Calculated properties

monoclinic indium gallium aluminum oxide (InGaAl2O6) in Cm, (010) in-plane biaxial strain of -1.5%
functional: MACE-MPA-0 (machine-learned potential)
energy difference ΔE with respect to the unstrained lattice: 5.003 meV atom⁻¹
average in-plane stress (tensile positive): -4.874 GPa

tetragonal barium titanium molybdenum oxide (Ba2TiMoO6) in P4/mmm
functional: DFT (PBE)
atomic volume: 13 Å^3/atom

rhombohedral hafnium tungsten titanium carbide (Hf2WTi2C5) in R3m, uniaxial [1-100] strain of +2.25%
functional: MACE-MPA-0 (machine-learned potential)
energy difference ΔE with respect to the unstrained lattice: 7.186 meV atom⁻¹
uniaxial stress (tension positive): 9.118 GPa

hexagonal Na6NP in P-6m2
functional: rSCAN
remark: doubtful: it includes the strain energy of another functional's geometry
heat of formation: -0.1 eV atom⁻¹

rhombohedral strontium aluminum lead oxide (SrAl2PbO6) in R32
functional: PBE0
theoretical min. direct gap: 1.572 eV

cubic barium manganese molybdenum oxide (Ba2MnMoO6) in Fm-3m
functional: RPBE
magnetization M: 0.4 μB/atom

InBiSb4Se6Te3, atomically thin sheet, +1.2% equibiaxial in-plane strain
functional: DFT (PBE)
electron effective mass: 0.29 m₀

cubic Cd4SeS3 in P-43m
functional: DFT (PBEsol)
remark: doubtful
static ε_r: 11

tetragonal BaFe2As2 in I4/mmm
functional: DFT (r2SCAN)
density of states within about 0.2 eV of the Fermi energy: 0.484 states/eV per atom
max. atomic spin moment m_s: 2.425 Bohr magnetons
measured: ordered moment = 0.87 μB (for Fe)

In2SbAs in P-4m2, +1.5% uniaxial strain along [001]
functional: hybrid DFT (HSE06)
theoretical E_g: 0.0 eV
measured: InAs0.50Sb0.50 (alloy, zinc blende, F-43m): band gap = 0.11 eV (film, 5 K, magneto-infrared transmission)

AgFeS2O8 in C2/m
functional: PBE+U
unit-cell parameter a: 8.336 Å
cell parameter along the b axis: 5.245 Å
unit-cell edge length c: 7.713 Å
β (conventional cell): 94.70 deg

Bi-I
functional: DFT (r2SCAN)
remark: doubtful: it includes the strain energy of another functional's geometry
energy relative to the Pm-3m phase: -77.60 meV atom⁻¹